Calculated properties

orthorhombic MnS (space group Cmc21), -1.5% uniaxial strain along [100] / PET-OMat-S+D3(BJ) (machine-learned potential) / V/N: 21.5 A^3/atom [observed: unstrained MnS (F-43m): volume 21.95 Å³/atom (diffraction)]
cubic AgCl (space group Pm-3m) / PBEsol / E − E_rocksalt: 78.64 meV/atom
orthorhombic Ru3IrO8 (space group Cmmm), +1% biaxial strain in the (010) plane / PBEsol / N(E) within ~0.4 eV of E_F: 0.566 states/eV per atom
tetragonal Mg4NAsCl2 (space group I-4m2) / PBEsol (remark: doubtful) / m_h* (harmonic average over directions): 0.775 m0